First-principles data

We ran r2SCAN meta-GGA on a N-on-O substitution (site 3 of 3) in monoclinic HfMgO<sub>6</sub>Y<sub>2</sub> (space group P2<sub>1</sub>/c, No. 14) (1 out of 24) and found that its total magnetization of the cell is 1 Bohr magnetons and its highest spin moment of any atom is 0.707 Bohr magnetons.

When an isolated sheet of rhombohedral GeP (space group R3m, No. 160) (1L) is calculated with rVV10, the ionisation energy is 5.89 eV.

We ran rVV10 on Se substituting for Bi in rhombohedral Bi2Te3 (space group R-3m) (12.5% Se) and found that its calculated ε(lowest unoccupied) − ε(highest occupied) is 0.000 eV.

We ran HSE06 hybrid DFT on a Bi-on-Sn substitution in tetragonal HfRh<sub>6</sub>Sn (space group P4/mmm, No. 123) (1 out of 4) and found that its N(E) within ~0.4 eV of E<sub>F</sub> is 0.454 states/eV per atom.

When the (110) surface of monoclinic Ca<sub>2</sub>O<sub>8</sub>Ru<sub>3</sub> (space group C2/m, No. 12) (d<sub>slab</sub> = 9.9 Å) is calculated with HSE06 hybrid DFT, the highest spin moment of any atom is 1.331 Bohr magnetons.

We ran GGA-PBEsol on the (110) surface of tetragonal Cr<sub>3</sub>VW<sub>2</sub> (space group P4/mmm, No. 123) (d<sub>slab</sub> = 6.3 Å) and found that its workfunction is 4.95 eV.

We ran HSE06 hybrid DFT on a Ta-on-Ag substitution in delafossite AgInO<sub>2</sub> (1 out of 7) and found that its calculated largest eigenvalue gap in the neighborhood of the Fermi level is 0.570 eV, its calculated ε(lowest unoccupied) − ε(highest occupied) is 0.281 eV and its total magnetization of the cell is 2 Bohr magnetons. Experiment gives undoped AgInO2 (α, delafossite, R-3m) a band gap of 1.9 eV.

We ran PET-MAD-S 1.6 (machine-learned potential) on triclinic ordered Hf<sub>2.5</sub>Ti<sub>1.5</sub>Ru (space group P1, No. 1) and found that its bulk modulus B is 119 GPa.

When double perovskite Ca<sub>2</sub>O<sub>6</sub>SbSc is calculated with HSE06 hybrid DFT, the a is 5.488 Å, the lattice parameter b is 5.635 Å, the c is 9.575 Å, the crystallographic density D<sub>x</sub> is 4.692 g/cm³, the mean nearest-neighbour distance is 2.063 Å and the conventional unit-cell parameter β is 125.0 degrees. Measurements on Ca2O6SbSc (P21/c) find a = 5.509, b = 5.623 Å (powder, 295 K, X-ray Rietveld refinement in P21/n, on the paper's own axes).

We ran PET-OMAD-S (machine-learned potential) on the (11-20) surface of Pd3Au2In2Sn (space group R3m) (4.4 Å film) and found that its surface energy γ is 0.90 J/m².

We ran PET-OMat-S (machine-learned potential) on the neutral Sr vacancy (site 2 of 2) in rhombohedral CuSiSr<sub>2</sub> (space group R3m, No. 160) (28-atom supercell, referenced to the pure elements) and found that its formation enthalpy is 1.60 eV.

When tetragonal AgBa<sub>4</sub>Mg<sub>3</sub> (space group P4/mmm, No. 123) is calculated with GGA-PBEsol, the N(E) within ~0.2 eV of E<sub>F</sub> is 0.983 states/eV per atom, the isotropic shear modulus μ (Hill approximation) is 11.73 GPa, the VRH Young's modulus is 29.35 GPa, the C<sub>11</sub> is 29.99 GPa, the C<sub>12</sub> is 13.40 GPa and the C<sub>13</sub> is 15.81 GPa.

We ran GGA-PBEsol on a neutral Ta antisite on the Ti site in cubic MoRuTaTi (space group F-43m, No. 216) (supercell size: 32 atoms) and found that its N(E) within ~0.4 eV of E<sub>F</sub> is 0.622 states/eV per atom.

We ran rMS-RPBEl on a neutral Ni antisite on the Pd site in tetragonal NiPdSb<sub>2</sub>Sr (space group P4/nmm, No. 129) (30-atom supercell, referenced to the pure elements) (remark: doubtful: it includes the strain energy of another functional's geometry) and found that its formation enthalpy is 0.64 eV.

When CsCl-type FeSi is calculated with HISS, the N(E) within ~0.4 eV of E<sub>F</sub> is 0.046 states/eV per atom.

When a Tl-on-In substitution in monoclinic Al<sub>4</sub>GaInSb<sub>6</sub> (space group Pm, No. 6) (1 out of 4) is calculated with MACE-MPA-0+D3(BJ) (machine-learned potential), the substitution energy E<sub>sub</sub> is 0.53 eV.

We ran GGA-PBEsol on the (110) surface of MgRuNiGa (space group F-43m) (10.5 Å film) and found that its workfunction is 4.35 eV.

When orthorhombic HgSTe<sub>3</sub>Zn<sub>3</sub> (space group Amm2, No. 38) is calculated with HSE06 hybrid DFT, the volume is 28.1 A^3/atom.

When a Ga-on-Ge substitution (next to 4 Ge) in tetragonal ordered Ge<sub>0.3</sub>Si<sub>0.7</sub> (space group I-4m2, No. 119) (1 out of 9) is calculated with DFT-LDA, the calculated largest eigenvalue gap in the neighborhood of the Fermi level is 0.212 eV and the calculated ε(lowest unoccupied) − ε(highest occupied) is 0.000 eV. When Ge0.3Si0.7 (alloy, amorphous) is measured, the optical gap is 1.5 eV (film, hydrogenated (a-SiGe:H), Tauc plot).

We ran PET-OMat-S (machine-learned potential) on the (010) surface of monoclinic AgBrH<sub>3</sub>N (space group P2<sub>1</sub>/m, No. 11) (d<sub>slab</sub> = 11.8 Å) and found that its surface energy γ is 0.07 J/m².

When the (100) surface of tetragonal Ba<sub>4</sub>BrSbTe<sub>2</sub> (space group I4/mmm, No. 139) (d<sub>slab</sub> = 6.9 Å) is calculated with HSE06 hybrid DFT, the surface energy γ is 0.26 J/m².

When rhombohedral As<sub>9</sub>BiIn<sub>8</sub> (space group R3m, No. 160) (dopants on mutually distant sites) is calculated with HSE06 hybrid DFT (remark: doubtful), the total magnetization of the cell is 0.250 Bohr magnetons and the highest spin moment of any atom is 0.024 Bohr magnetons.

We ran PET-OMat-S (machine-learned potential) on cubic AsMnRu<sub>2</sub> (space group Fm-3m, No. 225) and found that its bulk modulus B is 195 GPa.

When the (101) surface of tetragonal Ir<sub>2</sub>RuW<sub>3</sub> (space group P4/mmm, No. 123) (d<sub>slab</sub> = 5.4 Å) is calculated with r2SCAN meta-GGA, the workfunction is 4.61 eV.